Within PBEsol, a neutral S-on-Se antisite (site 1 of 2) in ordered ZnSe₀.₅S₀.₅ (space group P3m1) (32-atom supercell, referenced to the pure elements) is found to have a formation enthalpy of -0.3 eV. A sheet of α-GeSe (space group Pnma) (1 layer) was studied in rev-vdW-DF2, where its calculated minimum vertical band gap equals 1.142 eV. Experiment gives GeSe (Pnma) a smallest direct gap of 1.52 eV (nanostructure, 4 layers, diffuse reflectance). HfW₅N₆ (space group P-31m) was studied in SevenNet-l3i5 (machine-learned potential), where its V/N equals 10 Å³/atom. PtPb (space group P6₃/mmc) was studied in SevenNet-l3i5 (machine-learned potential), where its enthalpy of formation equals -0.3 eV atom⁻¹. As measured, it has a formation enthalpy of -69 kJ/mol (give or take 0.034, by direct synthesis calorimetry). Within r2SCAN+rVV10, a 2D sheet of Sb₂Te₃ is found to have an E_vac − E_CBM of 4.3 eV. A Si-for-P substitution in AlGaNP (space group R3m) (on 1 of 7 sublattice sites) was studied in PBEsol (remark: doubtful), where its net magnetic moment of the simulation cell (spin only) equals 0.248 μ_B and its highest spin magnetic moment among all atomic sites equals 0.034 μ_B. body-centered tetragonal In(101) (16.6-Å-thick slab) was studied in PBE, where its DOS near E_F (about ±0.2 eV) equals 0.507 states/eV per atom. Within LDA, WSnS2Se2 (space group P3m1) is found to have a DOS near E_F (about ±0.4 eV) of 0.250 states/eV per atom. TiRuGe₂O₈ (space group Imm2) was studied in r2SCAN, where its net magnetic moment μ equals 0.2 Bohr magnetons per atom. Within SevenNet-0+D3(BJ) (machine-learned potential), SnS₂ (space group Pa-3) is found to have an enthalpy of formation of -0.3 eV atom⁻¹. Measurements on SnS2 (P-3m1) find a formation enthalpy of -153.6 kJ/mol, or -0.5307 eV/atom (298 K). Within PET-OMAD-S+D3(BJ) (machine-learned potential), BaSrTi₂O₆ (space group Fm-3m) (remark: doubtful: the cell and its end members may not have kept one structure) is found to have a ΔE_mix vs. Pm-3m SrTiO₃ and Pm-3m BaTiO₃ of 6.740 meV/atom. Within SevenNet-l3i5 (machine-learned potential), ordered Sn₀.₂₅Ge₀.₇₅O₂ (space group P2) is found to have an enthalpy of formation of -1.6 eV atom⁻¹. Within PBEsol, a Bi-for-Ge substitution in ordered Sn₀.₅Ge₀.₅O₂ (space group Cmmm) (on 1 of 4 sublattice sites) is found to have an a of 6.627 Å, a b of 6.646 Å, a cell parameter along the c axis of 3.129 Å, a ⟨d_NN⟩ (dopant site, 6-fold coordination) of 2.164 Å and a change in average atomic volume of 6.554 %. SnSb₂S₂Te₂ (space group R3m) was studied in optB88-vdW, where its lowest optical-branch frequency at the BZ center (negative for an imaginary mode) equals 25.84 cm-1. anatase-type ZrO₂(001) (8.0-Å-thick slab) was studied in PBEsol, where its ionization potential (IP) equals 6.0 eV. Within WC, ordered Hf₀.₅Ti₀.₅Si₂(010) (space group Amm2) (7.2-Å-thick slab) is found to have an E_vac − E_F of 4.6 eV. half-Heusler MnNiAs(110) (4.0-Å-thick slab) was studied in r2SCAN, where its DOS near E_F (about ±0.2 eV) equals 0.662 states/eV per atom, its spin polarization near E_F equals 11.88 % and its highest spin magnetic moment among all atomic sites equals 4.127 μ_B. Within PBEsol, a neutral S vacancy defect in zinc-blende ZnS (simulation box of 32 atoms) is found to have an average outward movement of the atoms coordinating the defect site of -0.329 Å and a greatest distance moved by any host atom of 0.329 Å. AlSb(110) (space group F-43m) (10.9-Å-thick slab) was studied in WC, where its E_vac − E_CBM equals 4.4 eV. In experiments on it, the electron affinity is 3.65 eV (single crystal, (110) face, photoelectric threshold minus gap). Within PBEsol+D3(BJ), Sr₂CuO₃(001) (space group Immm) (12.5-Å-thick slab) (remark: doubtful) is found to have a DOS near E_F (about ±0.2 eV) of 0.113 states/eV per atom. Within r2SCAN+D3(BJ), a neutral Te vacancy defect in HfSiTe (space group P4/nmm) (24-atom supercell, referenced to the pure elements) is found to have a formation enthalpy of 3.4 eV. Ni₂Cu₅(100) (space group C2/m) (8.2-Å-thick slab) was studied in r2SCAN+rVV10, where its DOS near E_F (about ±0.2 eV) equals 0.641 states/eV per atom. Within LDA, MgSnS₂ (space group P4/mmm) is found to have a DOS near E_F (about ±0.2 eV) of 0.063 states/eV per atom. The (001) surface of CaC2 (space group I4/mmm) (6.3 Å film) was studied in PBEsol, where its E_vac − E_CBM equals 3.8 eV. ordered Si₀.₅Ge₀.₅O₂ (space group C222₁) was studied in SCAN, where its calculated VBM–CBM gap equals 5.1 eV. Within r2SCAN, Br substituting for S (3-fold site) in a sheet of Bi2S3 (1 in 18) (remark: doubtful) is found to have an energy of substitution of 0.1 eV. A neutral Ba vacancy defect in tetragonal BaTiO₃ (30-atom supercell, referenced to the pure elements) was studied in r2SCAN (remark: doubtful: it includes the strain energy of another functional's geometry), where its formation enthalpy equals 9.8 eV. Within LDA, YTaBr8 (space group P2) (remark: doubtful) is found to have a hole conductivity effective mass (directional harmonic mean) of 1.116 m_0. A 2D sheet of InSbSe₃ (space group C2/m) (1 layer thick) was studied in MACE-MPA-0+D3(BJ) (machine-learned potential), where its cleavage energy equals 0.3 J m-2. The (11-20) surface of In4AlAs5 (space group R3m) (6.4 Å film) was studied in PBEsol, where its surface energy σ equals 0.6 J m-2. Mg₂Zn (space group I4/mmm) was studied in PBE, where its enthalpy of formation equals 0.0 eV atom⁻¹. ScAg₂(110) (space group I4/mmm) (10.1-Å-thick slab) was studied in r2SCAN (remark: doubtful: it includes the strain energy of another functional's geometry), where its surface energy σ equals 1.2 J m-2.